First-principles data

When N substituting for Se in Na2ZnSe2 in Ibam (25% N) is calculated with DFT (r2SCAN), the net spin moment of the cell is 1 μB and the largest spin moment on one atom is 0.570 μB.
When Sn_{In} (site 2 of 4) in AlGa3In4N8 in P3m1, no. 156 (1 of 12 replaced) is calculated with DFT (PBEsol), the calculated gap between filled and empty levels is 0.000 eV.
When the (111) surface of fluorite CdF2 in Fm-3m (15.8 Å film) is calculated with DFT (PBEsol) (remark: doubtful: it includes the strain energy of another functional's geometry), the surface energy is 0.44 J/m².
When V_{Be}^{0} in ZnBeSe2 in P3m1, no. 156 (36-site supercell) is calculated with DFT (PBE) (remark: doubtful: the moment doesn't fit the electron count, so bands are partly filled on this k-mesh), the net spin moment of the cell is 0.594 μB and the largest spin moment on one atom is 0.083 μB.
When GaSe in P-6m2 is calculated with r2SCAN+D3(BJ), the calculated widest gap near the Fermi level is 1.433 eV and the calculated gap between filled and empty levels is 1.433 eV. In experiments on GaSe (P-6m2), the band gap is 2.1 eV (layered bulk, photoluminescence).
When TiZr2HfN4 in Cmmm, no. 65 is calculated with DFT (PBE), the energy of formation is -1.70 eV per atom.
We ran hybrid DFT (HSE06) on V_{H}^{0} in monoclinic caustic soda (24-site supercell) and found that its calculated gap between filled and empty levels is 2.759 eV, its net spin moment of the cell is 1 μB and its largest spin moment on one atom is 0.730 μB.
We ran PET-OMAD-S (machine-learned potential) on the zinc blende SnGe (110) surface (6.6 Å thick hydrogen-passivated film) and found that its surface energy relative to the bulk and H2 molecules is 0.415 J/m².
When ZnMgGe2O6 in R3, no. 146 is calculated with DFT (PBEsol), the hole mass (harmonic mean over directions) is 2.192 m_e, the shear modulus (Hill average) is 80.62 GPa, the Young's modulus (Hill average) is 210.0 GPa, the elastic constant C11 is 353.9 GPa, the elastic constant C12 is 147.0 GPa and the elastic constant C13 is 88.22 GPa.
We ran DFT (PBEsol) on SnGeCSi2 in Cm, no. 8 and found that its energy of formation is 0.36 eV per atom.
When a neutral Ga-on-Al antisite (site 3 of 3) in GaAlN2 in Cm (48-atom cell, from the pure elements) is calculated with MACE-MPA-0 (machine-learned potential), the defect formation energy is 1.84 eV.
When Ge2As2O in Cmc21, no. 36 is calculated with MACE-MPA-0 (machine-learned potential), the energy of formation is -0.44 eV per atom.